Formula  Symmetry  System  Functional  Remark  Ionization potential [eV]  measured
ordered Sn0.25Ge0.75I2  R-3m, #166  nanosheet, 2 layers  PBE0@PBE  -  6.49  -
zinc-blende ZnS  -  (110) slab, 5.7 Å film  HSE06@PBE  -  6.81  ionisation energy = 7.5 eV ((110) face, photoemission)
GeSb2Se4  R3m, #160  nanosheet, 1 layer  rev-vdW-DF2  doubtful  5.05  -
SrSnSe2  R-3m, #166  (11-20) slab, 8.8 Å film  PBEsol  -  4.14  -